DFT results

PET-OMat-S (machine-learned potential) run on hexagonal Pt₂Cu₂InAl [P6̄m2, hexagonal] finished: volume = 14.9 Å³ per atom
PET-OMAD-S (machine-learned potential) run on tetragonal CaPbTi₂O₆ [P4mm, tetragonal], under uniaxial strain of +2.4% in the [110] direction finished: volume = 12.1 Å³ per atom
PBEsol run on monoclinic InGa₂AlS₆ [Cm, monoclinic] finished: volume = 19.8 Å³ per atom
PBEsol run on orthorhombic VFeNi₆ [Cmmm, orthorhombic] finished: volume = 10.7 Å³ per atom
r2SCAN run on orthorhombic MgZn₂Se₃ [Pmm2, orthorhombic] finished: volume = 23.9 Å³ per atom
Stillinger-Weber (force field) run on orthorhombic CdHgSTe [Pmm2, orthorhombic] finished: volume = 29.0 Å³ per atom
PBEsol run on PtS [P63/mmc] finished: volume = 16.2 Å³ per atom [experimental value: PtS (P42/mmc): volume 18.36 Å³/atom (diffraction)]
rigid-ion Morse (force field) run on orthorhombic MgAl₂ZrO₆ [Pmma, orthorhombic], 33% unlike-species pairs, Pmma ordering finished: volume = 9.6 Å³ per atom
MACE-MPA-0 (machine-learned potential) run on monoclinic Mn₃Ni₃Sn₂ [Pm, monoclinic] finished: volume = 14.2 Å³ per atom
PBE run on cubic PdCuPtSn [F4̄3m, cubic], pressurized to 5 GPa finished: volume = 15.5 Å³ per atom
PBEsol run on rhombohedral ordered Sn₀.₃Si₀.₇ [R3m, rhombohedral] finished: volume = 24.0 Å³ per atom
PET-OMat-S (machine-learned potential) run on NbCrN2 [P4/mmm], -1.5% uniaxial strain along [100] finished: volume = 10.1 Å³ per atom
PET-OMat-S (machine-learned potential) run on trigonal ZrWMo₂N₄ [P3̄m1, trigonal], ε_biax = -2.4% in the (0001) plane finished: volume = 10.2 Å³ per atom
PBEsol run on NaAgO [F-43m] finished: volume = 14.6 Å³ per atom [experimental value: NaAgO (I-4m2): volume 17.37 Å³/atom (diffraction)]
PET-OMAD-S (machine-learned potential) run on trigonal Cu₂AuIn₂ [P3m1, trigonal], ε_biax = -1% in the (101̄0) plane finished: volume = 17.4 Å³ per atom
rigid-ion Morse (force field) run on Mg3ZnSi2O8 [R-3m], +0.8% biaxial strain in the (0001) plane finished: volume = 9.7 Å³ per atom
PBEsol run on rhombohedral MnAl₃O₆ [R3, rhombohedral] finished: volume = 8.9 Å³ per atom
PBE run on tetragonal AgPdGa₆ [P4/mmm, tetragonal] finished: volume = 19.0 Å³ per atom
PET-OMat-S (machine-learned potential) run on orthorhombic In₄AlN₄As [Imm2, orthorhombic] finished: volume = 16.9 Å³ per atom
MACE-MPA-0 (machine-learned potential) run on Mn2Ni4ZnGe [C2/m], -1.2% uniaxial strain along [001] finished: volume = 12.1 Å³ per atom
MACE-MPA-0 (machine-learned potential) run on BaSr2Ru3O9 [Cmmm] finished: volume = 12.9 Å³ per atom
PBE run on tetragonal CuCoO₂ [P4/mmm, tetragonal] (remark: not the ground state) finished: volume = 9.7 Å³ per atom [experimental value: CuCoO2 (R-3m): volume 10.05 Å³/atom (diffraction)]
PBEsol run on tetragonal NaScRu₂O₆ [I4̄2m, tetragonal] finished: volume = 10.9 Å³ per atom
PBEsol run on monoclinic ordered Ga₀.₃₇₅Al₀.₆₂₅N [Cm, monoclinic], ε_biax = -0.5% in the (001) plane finished: volume = 10.7 Å³ per atom